According to GGA-PBEsol, TiCoP (space group F-43m) has a volume of 13.0 A^3/atom. According to HSE06, Ru3Mo3Ni2 (space group P4mm) has a frequency of the lowest Γ-point optical mode (negative values denote imaginary frequencies) of 123.0 cm-1. At the GGA-PBEsol level, CdO (space group Fm-3m) shows a volume of 13.0 A^3/atom. Measurements on CdO (Fm-3m) find a volume of 12.94 Å³/atom (diffraction). At the r²SCAN level, Mg2VO3 (space group Immm) (ε_[010] = +2%, uniaxial) shows a volume of 9.6 A^3/atom. At the GGA-PBEsol level, Ni3Sb (space group I4/mmm) (remark: without LO-TO splitting) shows a highest optical phonon frequency at Γ of 256 cm-1. According to r²SCAN+D3(BJ), C12Cl8N4S2 (space group C2/m) has a volume of 16.7 A^3/atom. According to LAK, NbAu (space group P4/mmm) has a calculated bandgap energy of 0.00 eV. At the BEEF-vdW level, Pu2InGe (space group P4/mmm) (remark: not the ground state) shows a formation energy from the elements of -0.42 eV/atom. According to GGA-PBEsol, Fe4CoIn2 (space group R-3m) (ε_[0001] = -0.75%, uniaxial) has a DOS within ~0.2 eV of EF of 0.652 states/eV per atom, a spin polarization near the Fermi level of -19.49 %, a maximum local spin moment of 2.428 μ_B, a total energy per atom referenced to zero strain of 0.549 meV/atom and a uniaxial tensile stress (negative in compression) of -1.719 GPa. At the r²SCAN level, Ni3AgPb2Bi (space group Cm) shows a crystallographic density Dx of 11.38 g cm⁻³, a mean nearest-neighbour (NN) spacing of 2.620 Å, a cell parameter a of 12.41 Å, a b of 4.284 Å, a c lattice constant of 5.260 Å and a conventional unit cell angle β of 108.7 deg. According to GGA-PBEsol, Cs2MnF6 (space group P-3m1) has a strong-absorption onset (α = 10 μm⁻¹) of 4.085 eV, a spectral reflectance at 589 nm of 8.116 %, a RI at 589 nm of 1.797, an imaginary part of the refractive index at 589 nm of 0.000, a RI at 193 nm of 0.779 and an imaginary part of the refractive index at 193 nm of 0.066. At the r²SCAN+D3(BJ) level, HfSn4S4Se6 (space group P3m1) ((0001) biaxial strain, ε = +1%) shows a median ħω of optical transitions of 4.911 eV, a total energy per atom referenced to zero strain of 2.152 meV/atom and a mean in-plane stress σ∥ (positive = tensile) of 1.418 GPa. At the HSE12s level, Rh3IrAl4 (space group P4/mmm) shows a calculated bandgap energy of 0.00 eV. According to SevenNet-0 (machine-learned potential), Ba3GeO (space group Pm-3m) has a formation energy from the elements of -1.33 eV/atom. According to r²SCAN, Pb3SnSe4 (space group I4/mmm) has a strong-absorption onset (α = 10 μm⁻¹) of 1.358 eV, a spectral reflectance at 589 nm of 51.43 %, a RI at 589 nm of 5.383, an imaginary part of the refractive index at 589 nm of 1.894, a RI at 193 nm of 0.843 and an imaginary part of the refractive index at 193 nm of 1.437. According to r²SCAN, CaWF6 (space group Fm-3m) has a spectral reflectance at 589 nm of 2.754 %, a RI at 589 nm of 1.398, an imaginary part of the refractive index at 589 nm of 0.003, a RI at 193 nm of 1.897 and an imaginary part of the refractive index at 193 nm of 0.032.